crystal, space group, system, theory, remark, result, expt.
dolomite C2CaMgO6, "R-3, No. 148", -, RPA@r²SCAN, -, formation enthalpy -2.3 eV/atom, "formation enthalpy = -2326.3 kJ/mol, or -2.411 eV/atom (dolomite, 298 K)"
BMgN2Na, "I-4m2, No. 119", -, EV93, -, electron effective mass 0.48 m0, -
GeLi2SSe2, "Imm2, No. 44", -, LC-ωPBE, -, calculated min. direct gap 6.160 eV, -
Mg3NSb, Pm-3m, at 2 GPa, GGA-PBEsol, -, calculated E_gap 0.8 eV, "Mg3NSb (Pm-3m): smallest direct gap = 1.3 eV (film, 295 K, optical absorption onset)"
GeNiPtSi, "Pmn21, No. 31", -, r²SCAN+rVV10, -, "near-Fermi-level density of states (DOS, window half-width ≈ 0.2 eV) 0.270 states/eV per atom", -
C4GeSi4Sn, "Cm, No. 8", -, LDA, doubtful: it includes the strain energy of another functional's geometry, alloy formation enthalpy from the Imm2 parent compounds SnSi4Ge5 and SnSi4C5 191.5 meV per atom, -
Br5CsMgRb2, "Immm, No. 71", "+1.5% (100) biaxial strain, out-of-plane dimension fixed", r²SCAN+D3(BJ), without LO-TO splitting, highest-frequency Γ mode without LO–TO splitting 245 cm-1, -
B2NP, "P-4m2, No. 115", "biaxial ε∥ = +2.4%, (001) plane", rev-vdW-DF2, -, electron effective mass 0.31 m0, -
NaBeP, P63/mmc, -, r²SCAN, -, low-frequency dielectric constant 10, -
Be4Pb2S3Se3, "P3m1, No. 156", -, PBEsol+D3(BJ), -, "near-Fermi-level density of states (DOS, window half-width ≈ 0.4 eV) 0.218 states/eV per atom", -
AuCuMg4, "I422, No. 97", -, PET-MAD-S 1.6 (machine-learned potential), -, G_Hill 21.77 GPa; polycrystalline Young's modulus (Hill) 58.14 GPa; C11 73.56 GPa; C12 60.57 GPa; C13 38.00 GPa; C33 109.5 GPa, -
AgCuIn2Se3S, P1, -, r²SCAN, doubtful: the gap is so narrow that the bands may be inverted, directional harmonic mean hole mass ⟨1/mh*⟩⁻¹ 0.160 m0, -